Simulation summary

r2SCAN+U+rVV10 gives orthorhombic lanthanum copper oxide La₂Cu₂O₅ (Cmcm, No. 63) a magnetic moment of 0.0 Bohr magnetons per atom.
r2SCAN+rVV10 gives the (100) surface of rock-salt HfN (Fm-3m) a γ_surf of 2.0 J m⁻².
r²SCAN gives monoclinic thallium barium rhenium oxide TlBa₂ReO₆ (P2₁/c, No. 14) a mass density of 7.63 g cm⁻³, a ΔE vs. competing phases of -3 meV atom⁻¹ and an E_coh per atom of 5.35 eV/atom.
r2SCAN+rVV10 predicts that tetragonal zinc thallium gallium antimonide ZnTlGaSb₂ (P4bm, No. 100) (non-spin-polarized) has a mass density of 7.38 g cm⁻³, an E_coh per atom of 2.65 eV/atom and a density of states at the Fermi energy of 0.038 per eV per atom.
r²SCAN gives tetragonal yttrium bismuth hydride Y₁₆Bi₁₆H (P-4m2, No. 115) (non-spin-polarized) a volume per atom of 31 Å3/atom.
r2SCAN+rVV10 predicts that ZnI2 (Fdd2) has a ΔHf of -0.7 eV/atom. Measurements on ZnI2 (I41/acd) find a formation enthalpy of -209.3 kJ/mol (298 K).
r²SCAN predicts that Al4SiC4 (Pnma) has a calculated energy band gap of 1.6 eV. Experiment gives Al4SiC4 (hexagonal wurtzite-type Al4SiC4, P63mc) a band gap of 2.5 eV (phase modulated spectroscopic ellipsometry).
r²SCAN predicts that a hydrogen interstitial defect in tetragonal intermetallic ZrZnGa₂ (P4₂/mmc, No. 131) has a H binding energy (one added atom) of -0.89 eV, a ΔV on adding one H atom of 3.6 Å^3 and a net spin moment change of the simulation cell after inserting one hydrogen atom of 0.00 μB.
r2SCAN+rVV10 predicts that rhombohedral lanthanum actinium nitride LaAcN₂ (R-3m, No. 166) has a K0 of 124 GPa.
r²SCAN predicts that Pt3In5 (I4/mmm) has a magnetic moment of 0.0 Bohr magnetons per atom.
r²SCAN gives TaN (Pm) a K0 of 340 GPa. In the lab, TaN (phase not stated) shows a bulk modulus of 288 GPa.
r2SCAN+U gives Ca4Ni11FeO16 (P1) a volume per atom of 10 Å3/atom.
the study of adsorption in HSE06+D4 (starting from r2SCAN's structures) gives a (001)-oriented surface of monoclinic rubidium chromium oxide Rb₃Cr₇O₁₂ (C2/m, No. 12) a H adsorption energy (HSE06+D4) of -0.24 eV.
PBEsol ΔSCF, scaled to measurement gives Sr2Ca(BO3)2 (C2/m) an est. first 4f-to-5d transition energy of Ce(III) in absorption of 2.87 eV.
r²SCAN predicts that trigonal Ag₃Zn₈AuSc₄O₁₆ (P-3m1, No. 164) has a mass density of 6.00 g cm⁻³, a ΔE vs. competing phases of 1 meV atom⁻¹ and an E_coh per atom of 4.73 eV/atom.
PBEsol predicts that trigonal titanium carbide Ti₃C (P-3m1, No. 164) has a ΔHf of -0.5 eV/atom.
r²SCAN gives PdHf18Sn5O48 (C2) a magnetic moment of 0.0 Bohr magnetons per atom.
r2SCAN+rVV10 predicts that a (10-10)-oriented surface of trigonal rubidium potassium rhodium iodide Rb₂KRh₂I₉ (P-3m1, No. 164) (against: TiO2) (remark: about 0.5 eV more on a face of like energy; the crystal distorts in a learned potential) has an E_vac − E_VBM (semilocal DFT) of 5.38 eV and an electron affinity (semilocal DFT) of 4.38 eV.
HSEsol gives tetragonal LiBaCuSiTe₄ (I-4, No. 82) a magnetic moment of 0.0 Bohr magnetons per atom.
r2SCAN+rVV10 predicts that orthorhombic ordered Ga₀.₅Al₀.₅As (Pna2₁, No. 33) has a volume per atom of 23 Å3/atom.
HSE06 gives trigonal bismuth titanium ruthenium oxide BiTiRuO₆ (P312, No. 149) a calculated min. direct gap of 1.67 eV and a calculated electronic band gap Eg with SOC included of 1.35 eV.
r²SCAN predicts that a (102)-oriented surface of tetragonal barium lanthanum manganese oxide BaLa₂MnO₅ (I4/mcm, No. 140) (remark: on (102), next to La and O) has an energy of dissociatively adsorbed H₂ with adjacent fragments, using the r²SCAN functional of 0.50 eV.
r²SCAN predicts that cubic praseodymium hexaboride (PrB₆) (Pm-3m, No. 221) has a mass density of 4.81 g cm⁻³, a ΔE vs. competing phases of -117 meV atom⁻¹ and a density of states at the Fermi energy of 0.10 per eV per atom. Experiment gives PrB6 (Pm-3m) a density of 4.84 g/cm³ (X-ray density).
r²SCAN gives the (110) surface of ZrCuGe2 (P4/nmm) a γ_surf of 1.6 J m⁻².